First-principles data

## HfPdAu (I4mm)
hybrid DFT (HSE06) results
density of states N(E) averaged over approximately E_F ± 0.2 eV: 0.275 states/eV per atom
avg. Fermi velocity v_F: 7.024 10⁵ m/s
Hill-averaged shear modulus G_H: 69.78 GPa
aggregate Young's modulus Y (VRH): 184.5 GPa
C11: 222.8 GPa
C12: 163.8 GPa

## TaCo2Al (Fm-3m, No. 225), (001)-plane biaxial strain: +1%
BLYP results
density of states N(E) averaged over approximately E_F ± 0.2 eV: 0.381 states/eV per atom
avg. Fermi velocity v_F: 3.047 10⁵ m/s
electron spin polarization in an energy window around E_F: 28.66 %
max. atomic spin moment m_s: 0.996 Bohr magnetons
measured: unstrained TaCo2Al (Fm-3m): ordered moment = 0.75 μB (for Co)

## La2Ag3Al4Ge (P-4m2)
DFT-PBEsol results
density of states N(E) averaged over approximately E_F ± 0.2 eV: 0.411 states/eV per atom

## LuScSi (I4/mmm, No. 139), -3% biaxial strain in (001), no Poisson relaxation
DFT (r2SCAN) results
density of states N(E) averaged over approximately E_F ± 0.2 eV: 1.014 states/eV per atom
average in-plane normal stress (+ tensile, − compressive): -6.225 GPa

## Sc2CoGaGe (C2/m, No. 12), ε_[100] = -4.5%, uniaxial
vdW-DF-cx results
density of states N(E) averaged over approximately E_F ± 0.2 eV: 0.651 states/eV per atom

## Hf5C4O (R-3m, No. 166), constrained to the Ti5C4O lattice
HISS results
density of states N(E) averaged over approximately E_F ± 0.2 eV: 0.179 states/eV per atom

## ReNi4 (I4/m, No. 87)
DFT (r2SCAN) results
density of states N(E) averaged over approximately E_F ± 0.2 eV: 0.638 states/eV per atom
Hill-averaged shear modulus G_H: 125.6 GPa
aggregate Young's modulus Y (VRH): 326.5 GPa
C11: 399.9 GPa
C12: 192.1 GPa
C13: 222.4 GPa

## Pb2HgTe3 (Immm, No. 71)
DFT (r2SCAN) results
density of states N(E) averaged over approximately E_F ± 0.2 eV: 0.279 states/eV per atom